Ce6Mg23As (Fm-3m): calculated and measured properties

Volume: experiment: 25.79 Å³/atom (298 K, diffraction) | calculated: r2SCAN 25.76 Å³/atom